Simulation summary

Calculations on Li2TaNbO6 in R3 with HSE06@PBE yield a calculated band gap E_g of 5.45 eV.

With SevenNet-0 (machine-learned potential), we obtain for InGaAl2N4 in Cm (-2% biaxial strain in the (001) plane) an energy difference ΔE with respect to the unstrained lattice of 9.539 meV atom⁻¹ and an average in-plane normal stress (+ tensile, − compressive) of -6.392 GPa.

With DFT (LDA), we obtain for WCrO6 in P6/mmm a volume per atom of 13.7 Å^3/atom.

With DFT-r2SCAN, we obtain for AlGaPAs in Cm a ΔH_f of -0.58 eV atom⁻¹.

Calculations on 4H-Ge in P63/mmc with DFT-PBE (remark: without LO-TO splitting) yield a highest phonon wavenumber at q = 0 (without LO–TO splitting) of 279 cm⁻¹. In the lab, Ge (diamond, Fd-3m) shows a highest zone-centre phonon of 300.6 cm⁻¹ (Raman).

With DFT-PBE, we obtain for Tl3ClBr2 in P-6m2 (-2.4% biaxial strain in the (0001) plane) a lattice parameter a of 4.476 Å, a c of 12.54 Å, a theoretical density of 6.168 g/cm^3, an average nearest-neighbor distance of 3.307 Å, a d_min(Cl–first shell) of 3.258 Å and a longest Cl–X distance (X = first-shell neighbor) of 3.258 Å.

Calculations on SrBaHf2O6 in P4/mmm with DFT-PBE (remark: doubtful) yield an orientationally averaged effective hole mass (harmonic average) of 1.235 m_0.

With DFT-HSE06, we obtain for Ge4SSe3 in Pm (at 6 GPa) a calculated smallest direct gap of 1.238 eV.

Calculations on Nb2O5 (niobium pentoxide) in Pbam with DFT-PBEsol yield a volume per atom of 17.3 Å^3/atom. In the lab, Nb2O5 (C2/c) shows a volume of 11.91 Å³/atom (diffraction).

Calculations on ScPbPI2 in P-6m2 with DFT-r2SCAN (remark: doubtful: it includes the strain energy of another functional's geometry) yield a ΔH_f of -0.70 eV atom⁻¹.

With DFT-PBE, we obtain for Ru6GeSi2 in P-62m a theoretical density of 9.713 g/cm^3, an average nearest-neighbor distance of 2.396 Å, a lattice parameter a of 6.126 Å, a c of 3.868 Å and an average first-shell bond length around the Ru site of 2.720 Å.

With GW (G₀W₀@PBE), we obtain for HfAsI in P3m1 (-1% biaxial strain in the (0001) plane) a calculated band gap E_g of 1.59 eV.

Calculations on CdZn3Te4 in Cm (-0.75% biaxial strain in the (001) plane) with Stillinger-Weber (force field) yield a volume per atom of 29.5 Å^3/atom.

With PBE0, we obtain for CsRbMnCl4 in I4mm (spins alternating (110) planes) a calculated band gap E_g of 5.98 eV.

With SCAN, we obtain for Hf3SSe5 in R3 (+1% biaxial strain in the (0001) plane, other dimensions held) an electron effective mass of 0.54 m_0.

With MACE-MPA-0 (machine-learned potential), we obtain for HfZr3Se8 in P-43m a softest optical mode frequency at q = 0 (negative if unstable) of 46.53 cm⁻¹.

Calculations on In2Ga3P5 in R3m with DFT-PBEsol yield an electron effective mass of 0.08 m_0.

Calculations on B1 silver iodide with DFT-PBE yield a calculated band gap E_g of 0.89 eV. In experiments on AgI (wurtzite, P63mc), the band gap is 2.8 eV (300 K).

With PW91, we obtain for Pb2CuWO6 in I4/m (remark: doubtful: the run may have ended in a false, metastable or unconverged electronic or spin state) an average DOS within approximately ±0.2 eV of the Fermi level of 0.294 states/eV per atom and a largest on-site spin moment of 0.000 μB.

Calculations on CsCl-type LaMg with DFT-PBE yield an average DOS within approximately ±0.2 eV of the Fermi level of 1.051 states/eV per atom and a mean Fermi velocity ⟨v_F⟩ of 3.431 10⁵ m/s.

Calculations on WN2 (tungsten dinitride) in Fd-3m with DFT-PBE (remark: without LO-TO splitting) yield a highest phonon wavenumber at q = 0 (without LO–TO splitting) of 1211 cm⁻¹.

With DFT (LDA), we obtain for rock salt lithium chloride (+2% biaxial strain in the (111) plane) (remark: without LO-TO splitting) a highest phonon wavenumber at q = 0 (without LO–TO splitting) of 210 cm⁻¹. In the lab, LiCl (Fm-3m) shows a highest zone-centre phonon of 201 cm⁻¹ (film, far-infrared transmission).

Calculations on SiGeC14 in Imm2 (+1.5% biaxial strain in the (001) plane) with vdW-DF2 yield a calculated band gap E_g of 2.12 eV.

With DFT-PBE, we obtain for NbRu2Al in P4/mmm (-1.2% uniaxial strain along [100]) a c of 6.117 Å, a theoretical density of 9.089 g/cm^3, an average nearest-neighbor distance of 2.664 Å, a d_min(Nb–first shell) of 2.694 Å, a longest Nb–X distance (X = first-shell neighbor) of 2.694 Å and a mean strain normal to the load axis of 0.335 %.